formula  space group  case  functional  remark  volume per atom [Å3/atom]  measured
AgCNS  C2/c  at 12 GPa  PET-MAD-S 1.6+D3(BJ) (machine-learned potential)  -  13.5  AgCNS (C2/c) at ambient pressure: volume 18.00 Å³/atom (293 K, diffraction)
rhombohedral Sr2Au3Ge  R-3m, No. 166  +0.75% isotropic strain within the (0001) plane  HISS  -  23.0  -
trigonal Ga3N2As  P3m1, No. 156  -  PBEsol  -  14.7  -
cubic V3Hg  Pm-3n, No. 223  -  r²SCAN  doubtful  15.1  -